DFT results

| crystal | space group | case | theory | remark | net magnetization [μ_B/atom] | expt. |
|---|---|---|---|---|---|---|
| CrI3 | - | two-dimensional structure | WC | - | 0.75 | - |
| AgCoCu3(010) surface | Imm2 | 7.2 Å slab | PBEsol | - | 0.33 | - |
| Ni | Fm-3m | (111) surface, 7.9 Å film | revPBE | - | 0.64 | - |
| L12 FePd3(111) surface | Pm-3m | 8.8 Å slab | PBEsol | - | 1.05 | - |
| Hf3CrN4 | P4/mmm | - | SCAN | - | 0.36 | - |
| SrBaRhO4 | I4mm | - | PBE | doubtful | 0.10 | - |
| Mn2PSbSe6 | R3 | two-dimensional structure, layer count 1 | r2SCAN | - | 0.80 | - |
| Fe3Co | Pmma | - | PBEsol | - | 2.26 | Fe0.75Co0.25 (alloy, Im-3m): saturation moment per atom 2.45 μB (magnetization) |
| CoNiPt2 | I4/mmm | - | PBEsol | - | 0.81 | - |
| RhCo | R-3m | - | PBEsol | - | 1.08 | - |
| monoclinic Cl3Cr | - | - | HSE06 | - | 0.75 | Cl3Cr (rhombohedral low-temperature phase, R-3): saturation moment per atom 0.75 μB (in a saturating field, 2 K, magnetization) |
| Ni2MnGa | I4/mmm | (100) surface, 3.7 Å film | vdW-DF-C09 | - | 1.11 | - |
| Co3Fe3Ge4Li | R3m | - | WC | - | 0.55 | - |
| CoCuNi(11-20) surface | P3m1 | 6.2 Å slab | PBEsol | - | 0.80 | - |
| L12 MnPt3(111) surface | Pm-3m | 8.9 Å slab | r²SCAN+rVV10 | - | 1.19 | - |
| beta-H2NiO2 | - | two-dimensional structure, 3 layers thick | PW91 | - | 0.40 | - |
| CoFe | - | slab model of the (010) surface, parent-cubic {110} orientation, thickness of about 8 Å, with replacement of the outermost iron by aluminum | PBE | - | 1.25 | - |
| MnO4Sr2(001) surface | I4/mmm | 12.5 Å slab | r2SCAN | not the ground state | 0.43 | - |
| L21 Co2MnSi(110) surface | - | 7.9 Å slab | r2SCAN | - | 1.30 | - |
| Cr2NaS4 | P2/m | - | PBE | - | 0.71 | - |
| AlCoCu(110) surface | F-43m | 7.7 Å slab | PBEsol | - | 0.48 | - |
| CoMn2Pd | P4/mmm | - | PBEsol | - | 2.24 | - |
| Fe3Ni2 | - | (110) film, about 8 Å thick ({321} on the underlying cubic axes), with Mn for the outermost Fe | PBEsol | - | 2.09 | - |
| CoMgO2(100) surface | Pmn2_1 | 9.8 Å slab | PBE+U | not the ground state | 0.75 | - |
| ordered NiCl1.5Br0.5 | C2/m | two-dimensional structure, layer count 1 | r²SCAN+rVV10 | - | 0.67 | - |
| O4TiV(010) surface | Cmmm | 13.1 Å slab | PBE | - | 0.17 | - |
| Fe6GeSi5Zr | P-6m2 | - | LDA | not the ground state | 0.48 | - |
| FeB | - | (010) film, about 7 Å thick | PBE | doubtful | 0.62 | - |
| Gd2O3 | - | (0001) film, about 12 Å thick, with Se for the outermost O | PBEsol | - | 2.80 | - |
| CoGdNi4 | Cmmm | - | PBEsol | - | 1.61 | - |
| Ba2RuSnO6 | Fm-3m | - | LDA | - | 0.20 | - |
| FeNiPd(010) surface | Imm2 | 3.5 Å slab | PBEsol | - | 1.42 | - |